Calculated properties

Ge2 Si1 Te3 [P3m1] was studied in hybrid DFT (HSE06), where its calculated E<sub>g</sub> equals 0.49 eV.

Cl4 S2 Sn1 Zn2 [P-4m2] was studied in hybrid DFT (HSE06), where its calculated E<sub>g</sub> equals 2.73 eV.

Within hybrid DFT (HSE06), Ag1 Ge2 P3 [Imm2] is found to have a calculated E<sub>g</sub> of 0.10 eV.

SiC3 [F-43m] was studied in GW (G₀W₀@r2SCAN), where its calculated E<sub>g</sub> equals 2.14 eV.

Within hybrid DFT (HSE06), Cu1 La2 S1 Sb1 Se4 [Pnma] is found to have a calculated E<sub>g</sub> of 0.90 eV.

Mn2TiO6 [P42/mnm] was studied in hybrid DFT (HSE06), where its calculated E<sub>g</sub> equals 1.92 eV.

Within HSE06+D3, palladium disulfide (PdS<sub>2</sub>) [P-3m1] is found to have a calculated E<sub>g</sub> of 0.00 eV. In the lab, PdS2 (Pbca) shows a band gap of 0.7 eV.

Y2CrO5 [Pnma] was studied in hybrid DFT (HSE06), where its calculated E<sub>g</sub> equals 2.95 eV.

Within TASK, In2 S2 Se1 [P-3m1] is found to have a calculated E<sub>g</sub> of 1.22 eV.

Within r2SCAN+U, O6 Si2 W1 [I-42m] is found to have a calculated E<sub>g</sub> of 2.83 eV.

Li3Pd2Be13 [P-6m2] was studied in DFT (PBEsol), where its calculated E<sub>g</sub> equals 0.00 eV.

Within r2SCAN+U, La3 Ni2 O9 Ta1 [P2<sub>1</sub>/c] is found to have a calculated E<sub>g</sub> of 3.54 eV.

Within hybrid DFT (HSE06), Na3Li2SrNbNiAs4 [P1] is found to have a calculated E<sub>g</sub> of 1.11 eV.

Within r2SCAN+U, Ba2Sr2HgMn2O9 [P321] is found to have a calculated E<sub>g</sub> of 2.58 eV.

BeSnP2 [I-42d] was studied in hybrid DFT (HSE06), where its calculated E<sub>g</sub> equals 1.64 eV.

Within hybrid DFT (HSE06), Ho1 Li1 Se2 [R-3m] (remark: 4f levels left out) is found to have a calculated E<sub>g</sub> of 2.32 eV.

MgS [P63/mmc] was studied in DD-r2SCANH, where its calculated E<sub>g</sub> equals 5.03 eV.

Within HSE06+D3, yttrium borate (YBO<sub>3</sub>) [P2<sub>1</sub>2<sub>1</sub>2<sub>1</sub>] is found to have a calculated E<sub>g</sub> of 7.10 eV.

Within hybrid DFT (HSE06), cinnabar-type mercury selenide is found to have a calculated E<sub>g</sub> of 1.42 eV. When HgSe (F-43m) is measured, the band gap is 0.0 eV (zero-gap material).

Ta2VB3O12 [I41/amd] was studied in hybrid DFT (HSE06), where its calculated E<sub>g</sub> equals 2.45 eV.

Within hybrid DFT (HSE06), Al1 B1 Be3 Ru1 [R3m] is found to have a calculated E<sub>g</sub> of 1.05 eV.

O8 Sr3 Ta2 [I4<sub>1</sub>/a] was studied in DFT (r2SCAN), where its calculated E<sub>g</sub> equals 4.64 eV.

Within DFT (r2SCAN), AuSiP [P63mc] is found to have a calculated E<sub>g</sub> of 1.03 eV.

Within DFT (r2SCAN), Gd1 Lu1 O3 [Ibca] is found to have a calculated E<sub>g</sub> of 3.85 eV.